Calculated properties

1. Zn₄ZrSb₂As₂ [P4/mmm, #123], (001) in-plane biaxial strain of +3%, no out-of-plane cell relaxation: PET-OMAD-S (machine-learned potential) energy relative to the unstrained cell 15.32 meV/atom, mean in-plane stress, positive in tension 3.517 GPa
2. Fe₂SbTe [P6̄m2, #187]: PBEsol volume 16.8 Å³ per atom
3. InAl₂As₃ [P3m1, #156]: GLLB-SC computed band gap 1.74 eV
4. InGaSb₂ [P3m1, #156], +1% [112̄0] uniaxial strain: PBE+D3 (remark: without LO-TO splitting) highest zone-center phonon 220 cm⁻¹
5. VSnS₂Se₂ [P3m1, #156], (0001) in-plane biaxial strain of +1.6%, no out-of-plane cell relaxation: r2SCAN+D3(BJ) density of states within about 0.2 eV of the Fermi level 0.344 states/eV per atom, spin polarisation near the Fermi level 79.46 %, largest spin moment on one atom 1.434 μB, energy relative to the unstrained cell 4.776 meV/atom, mean in-plane stress, positive in tension 2.179 GPa
6. ZrW₂Mo [P2/m, #10]: LDA density of states within about 0.2 eV of the Fermi level 0.771 states/eV per atom, mean Fermi velocity 5.050 10⁵ m/s
7. MgSn₃O₄ [Cm, #8], ε = +2.4% along [001], all other strain components zero: PBE0@PBE computed smallest direct gap 2.707 eV
8. Mn₃Pd₃AsP₂ [P6̄, #174]: MS2 computed band gap 0.00 eV
9. AlN, +1.5% shear deformation between [0001] and [11̄00]: PBEsol lowest optical phonon at the zone centre (negative if imaginary) 235.4 cm⁻¹, mean electronic relative permittivity 4.565, long-wavelength refractive index (mean over directions) 2.136; vs measured: unstrained AlN (P63mc): electronic permittivity = 4.6; unstrained AlN (wurtzite, P63mc): refractive index = 2.15 (300 K, infrared)
10. ZrSiO₄ [P2, #3]: PBEsol0 computed smallest direct gap 7.223 eV
11. I₂O₅ [P2₁/c, #14], (010) plane strained biaxially by +1.5%: PBEsol energy relative to the unstrained cell 1.172 meV/atom, mean in-plane stress, positive in tension 0.774 GPa
12. AuCuSn2 [P-3m1], -4.5% uniaxial strain along [1-100], other dimensions held: PBE (remark: doubtful) energy relative to the unstrained cell 15.22 meV/atom
13. ScAlO3 [C2/m], -1% uniaxial strain along [010]: MACE-MPA-0 (machine-learned potential) energy relative to the unstrained cell 0.959 meV/atom, uniaxial stress, positive in tension -2.907 GPa
14. YGa₃N₄ [Cmmm, #65]: MACE-MPA-0 (machine-learned potential) lowest optical phonon at the zone centre (negative if imaginary) -163.0 cm⁻¹
15. WSSe [P-3m1], -1% biaxial strain in the (0001) plane: HSE06@PBE computed band gap 0.72 eV; vs measured: WSSe (P3m1): optical gap = 1.9 eV (film, 1 layer, 0 K, photoluminescence)
16. SrCa2Fe6O12 [P-6]: PBE+U largest spin moment on one atom 4.260 μB
17. AgLiCaS2 [I-4m2]: PBEsol density 3.394 g/cm³, mean distance to the nearest neighbour 2.727 Å, lattice constant a 4.152 Å, lattice constant c 12.43 Å, mean distance from the Ca site to its 4 nearest neighbours 2.575 Å
18. Yb2Ti2O7 [Fd-3m], +4.5% biaxial strain in the (001) plane, other dimensions held: PBEsol (remark: 4f levels left out) energy relative to the unstrained cell 61.96 meV/atom, mean in-plane stress, positive in tension 18.32 GPa
19. PbSnTi₂O₆ [P4/mmm, #123]: r2SCAN computed smallest direct gap 1.322 eV
20. Al₂PAs [R3m, #160], 2 GPa: PBE lattice constant a 3.938 Å, lattice constant c 19.30 Å, density 3.072 g/cm³, mean distance to the nearest neighbour 2.390 Å, shortest distance from P to its first shell of neighbours 2.367 Å, longest distance from P to its first shell of neighbours 2.393 Å
21. Pb₂MgSSe₂ [Immm, #71]: PBEsol hole mass (harmonic mean over directions) 0.234 m_e
22. Pb₂TiSnO₆ [I4mm, #107], (001) plane strained biaxially by -0.8%: PBEsol electron effective mass 0.32 electron masses
23. AlB₃N₂P₂ [Cm, #8]: r2SCAN+D3(BJ) lattice constant a 15.68 Å, lattice constant b 2.518 Å, lattice constant c 5.143 Å, density 2.567 g/cm³, mean distance to the nearest neighbour 1.626 Å, β of the conventional cell 107.8 °
24. SiGe [R3]: PET-MAD-S 1.6 (machine-learned potential) elastic constant C44 54.37 GPa, Poisson's ratio (Hill average) 0.195, Vickers hardness (empirical estimate) 8.117 GPa, longitudinal speed of sound in a polycrystal 5.738 km/s, transverse speed of sound in a polycrystal 3.533 km/s, elastic Debye temperature 431.8 K